Computed values

## Sn7W8TcO32 in C2, #5
r²SCAN results
ΔEf: -1.97 eV atom⁻¹

## Sc5Si4 in Cmce, #64
r²SCAN results
ΔEf: -0.80 eV atom⁻¹

## KGdPdO3 in C2/m, #12
r²SCAN results
ΔEf: -2.17 eV atom⁻¹

## CoPtO2 in R-3m
r²SCAN+rVV10 results
ΔEf: -1.12 eV atom⁻¹

## sodium trititanate in P21/m, #11
HSE06 results
ΔEf: -2.89 eV atom⁻¹
expt.: formation enthalpy = -3482 kJ/mol (298 K, Kubaschewski's thermochemical tables)

## Bi2Au4O5 in Pnna, #52
HSE06 results
ΔEf: -0.40 eV atom⁻¹

## SrZrTeO6 in P312, #149
r²SCAN+rVV10 results
ΔEf: -2.58 eV atom⁻¹

## Rh31Sn in Pm-3m, #221
r²SCAN results
ΔEf: -0.02 eV atom⁻¹

## Ti8SnSi7 in P-1, #2
r²SCAN results
ΔEf: -0.68 eV atom⁻¹

## LiFeP in P4/nmm, #129
PBEsol results
ΔEf: -0.71 eV atom⁻¹

## LuCrO4 in I41/a
r²SCAN+U results
ΔEf: -2.74 eV atom⁻¹

## Bi15InNb16O64 in P1, #1
r²SCAN results
ΔEf: -2.30 eV atom⁻¹

## Sr2GaPbN in P21/m, #11
r²SCAN results
ΔEf: -0.74 eV atom⁻¹

## YZrIn6 in P4/mmm, #123
r²SCAN results
ΔEf: -0.41 eV atom⁻¹

## CaCo3V4O12 in P1
r²SCAN+U results
ΔEf: -2.21 eV atom⁻¹

## BaCo in R-3m, #166
r²SCAN+rVV10 results
ΔEf: 0.26 eV atom⁻¹

## Si4TeS in P2/c, #13, nonmagnetic calculation
r²SCAN+rVV10 results
ΔEf: -0.04 eV atom⁻¹

## La27Pt17Pb in P1
r²SCAN results
ΔEf: -1.02 eV atom⁻¹

## Cu2SBr in I-42d, #122
r²SCAN results
ΔEf: -0.35 eV atom⁻¹

## Mg6TiO8 in Fm-3m, #225
HSE06 results
ΔEf: -2.87 eV atom⁻¹

## stannite Cu2CdSiTe4
HSE06+D3 results
ΔEf: -0.22 eV atom⁻¹

## LaRuAl4Ge2 in P4/mmm
r²SCAN+rVV10 results
ΔEf: -0.60 eV atom⁻¹

## LuAP perovskite
r²SCAN+rVV10 results
ΔEf: -3.68 eV atom⁻¹

## PZT 40/60 in Pmm2, #25
r²SCAN+U results
ΔEf: -2.64 eV atom⁻¹